Simulation summary

crystal; space group; functional; remark; top optical phonon [cm⁻¹]; lab value
antiperovskite Sr3PN; Pm-3m, no. 221; r2SCAN+rVV10; without LO-TO splitting; 293; -
tetragonal ZnCoON; P4/nmm, no. 129; DFT-r2SCAN; without LO-TO splitting; 722; -
triclinic Cu3Nb2O8; P-1, no. 2; DFT-r2SCAN; without LO-TO splitting; 796; highest zone-centre phonon 886 cm⁻¹ (powder, 295 K, Raman)
BaNd2FeS5; I4/mcm; r2SCAN+U; "has imaginary modes; without LO-TO splitting"; 376; -